{"compound": "Hf2Zr2Nb2C3N3", "space_group": "Pm", "method": "PBEsol", "computed energy gap [eV]": 0.00}
{"compound": "titanium", "system": "(10-10)-oriented film, t ≈ 11 Å, outermost Ti atoms replaced with Nb", "method": "WC", "computed energy gap [eV]": 0.00}
{"compound": "hcp copper(0001) slab", "system": "6.3 Å thick film", "measured": "bulk Cu (Fm-3m): band gap = 0 eV (a metal, no gap)", "method": "r2SCAN", "computed energy gap [eV]": 0.00}
{"compound": "TiMoC2", "space_group": "R-3m", "method": "PBE", "computed energy gap [eV]": 0.00}
{"compound": "CdCl2-type cadmium bromide", "space_group": "R-3m", "measured": "optical gap = 4.96 eV (lowest exciton absorption band)", "method": "HSEsol", "computed energy gap [eV]": 3.89}
{"compound": "BiInTe3", "space_group": "C2/m", "method": "r2SCAN+D3(BJ)", "computed energy gap [eV]": 0.00}
{"compound": "ordered Sn0.5Ge0.5O2", "space_group": "Cmmm", "method": "HSE06@PBE", "computed energy gap [eV]": 2.34}
{"compound": "GaAl2P3(010) slab", "space_group": "Imm2", "system": "17.4 Å thick film", "method": "PBEsol", "computed energy gap [eV]": 1.04}
{"compound": "Li2PdO2(010) slab", "space_group": "Immm", "system": "5.7 Å thick film", "method": "PBEsol", "computed energy gap [eV]": 0.97}
{"compound": "Sc3Hf2ZrFeTe2", "space_group": "Amm2", "method": "r2SCAN", "computed energy gap [eV]": 0.00}
{"compound": "rock-salt NaCl", "space_group": "Fm-3m", "measured": "band gap = 8.5 eV (rock-salt, approximate)", "method": "r2SCANh", "computed energy gap [eV]": 6.47}
{"compound": "ordered Ti4CSe0.5S0.5", "space_group": "C222", "method": "SCAN", "computed energy gap [eV]": 0.00}
{"compound": "chalcopyrite CuInSe2", "space_group": "I-42d", "system": "(110) surface, 6.1 Å film", "measured": "bulk CuInSe2 (chalcopyrite, I-42d): band gap = 1.02 eV", "method": "HSE06", "computed energy gap [eV]": 1.60}
{"compound": "SnSi3H", "system": "sheet", "method": "LDA", "computed energy gap [eV]": 0.90}
{"compound": "AlH3", "space_group": "Pnnm", "system": "(010) surface, 3.7 Å film", "measured": "bulk AlH3 (R-3c): optical gap = 3.72 eV (powder, UV-vis diffuse reflectance absorption edge)", "method": "HSE06+D3(BJ)", "computed energy gap [eV]": 4.41}
{"compound": "Ag3In", "system": "(111)-oriented film, thickness: approx. 10 Å", "method": "LDA", "computed energy gap [eV]": 0.00}
{"compound": "ordered ScSbSe0.5Te2.5(010) slab", "space_group": "Cm", "system": "6.0 Å thick film", "method": "PBEsol", "computed energy gap [eV]": 0.36}
{"compound": "WTaC2", "space_group": "P-6", "method": "PBE", "computed energy gap [eV]": 0.00}
{"compound": "diamond-cubic germanium", "space_group": "Fd-3m", "method": "PBE0", "computed energy gap [eV]": 0.88}
{"compound": "ZrRuN2(11-20) slab", "space_group": "R-3m", "system": "5.0 Å thick film", "method": "PBE", "computed energy gap [eV]": 0.00}
{"compound": "AgBiMo2O8", "space_group": "I-4", "method": "HSEsol", "computed energy gap [eV]": 3.42}
{"compound": "niobium arsenide(100) slab", "space_group": "I41md", "system": "3.4 Å thick film", "measured": "bulk NbAs (I41md): band gap = 0 eV (a metal, no gap)", "method": "HSE06", "computed energy gap [eV]": 0.17}
{"compound": "As2STe2", "space_group": "Cm", "method": "r2SCAN", "computed energy gap [eV]": 0.22}
{"compound": "HfSnGe2O8", "space_group": "I-4m2", "method": "MS2", "computed energy gap [eV]": 2.83}
{"compound": "ordered BeBr1.5Cl0.5", "space_group": "Cm", "method": "r2SCAN+D3(BJ)", "computed energy gap [eV]": 6.14}
{"compound": "Al2NP(11-20) slab", "space_group": "P3m1", "system": "10.5 Å thick film", "method": "revPBE+D3(BJ)", "computed energy gap [eV]": 1.02}
{"compound": "bismuth oxysulfide(100) slab", "space_group": "I4/mmm", "system": "7.6 Å thick film", "method": "PBE+D3(BJ)", "computed energy gap [eV]": 1.72}
{"compound": "zinc-blende cadmium sulphide(110) slab", "system": "16.8 Å thick film", "measured": "bulk CdS (zincblende, F-43m): band gap = 2.4 eV (300 K, direct)", "method": "HSE06@PBE", "computed energy gap [eV]": 2.18}
{"compound": "RbLuOS", "space_group": "R3m", "method": "HSE06@PBE", "computed energy gap [eV]": 3.15}
{"compound": "PbSiGe2(11-20) slab", "space_group": "P3m1", "system": "8.3 Å thick film", "method": "PBEsol", "remark": "doubtful: the gap is so narrow that the bands may be crossed or inverted", "computed energy gap [eV]": 0.08}
{"compound": "SnPtS4", "space_group": "C2/m", "system": "freestanding sheet, 2 monolayers", "method": "r2SCAN+rVV10", "computed energy gap [eV]": 1.19}
{"compound": "Nb2Cr2CN", "space_group": "P4mm", "method": "WC", "computed energy gap [eV]": 0.00}